{"formula": "GaAlPSb", "sg": "Pm", "xc": "DFT-PBEsol", "hole effective mass (harmonic mean over directions) [m_0]": 0.292, "shear modulus (VRH average) [GPa]": 37.80, "isotropic Young's modulus in the Voigt–Reuss–Hill (VRH) scheme [GPa]": 95.23, "ν (Hill average)": 0.260, "hardness (Vickers, empirical estimate) [GPa]": 5.708}
{"formula": "InGaS3", "sg": "R3c", "xc": "DFT-PBE", "remark": "doubtful: the gap is so narrow that the bands may be crossed or inverted", "computed electronic band gap [eV]": 0.14, "measured": "InGaS3 (P61): band gap 2.73 eV (imaging spectroscopic ellipsometry)"}
{"formula": "InI3O9", "sg": "P63", "xc": "DFT-r2SCAN", "cell volume per atom [A^3/atom]": 16.3, "measured": "volume 15.97 Å³/atom (293 K, diffraction)"}
{"formula": "GeBiInTe4", "case": "two-dimensional structure, +1.2% uniaxial strain along a shortest lattice vector", "xc": "DFT-PBEsol", "computed electronic band gap [eV]": 0.00}
{"formula": "Al6PAs5", "sg": "Pm", "case": "-1.5% biaxial strain in the (001) plane", "xc": "DFT-PBEsol", "cell volume per atom [A^3/atom]": 22.0}
{"formula": "NbRu", "sg": "P4/mmm", "case": "-0.5% uniaxial strain along [110]", "xc": "SevenNet-0 (machine-learned potential)", "lowest zone-center optical phonon frequency (negative if imaginary) [1/cm]": -41.57}
{"formula": "AlInP2", "sg": "P-4m2", "case": "+1% biaxial strain in the (001) plane", "xc": "PW91", "computed electronic band gap [eV]": 1.52, "measured": "In0.5Al0.5P (zincblende random alloy, F-43m): smallest direct gap 2.6 eV (film, low-temperature optical absorption)"}
{"formula": "Cr4CoCdO8", "sg": "F-43m", "xc": "PBE+U", "magnetic moment [μ_B/atom]": 0.64}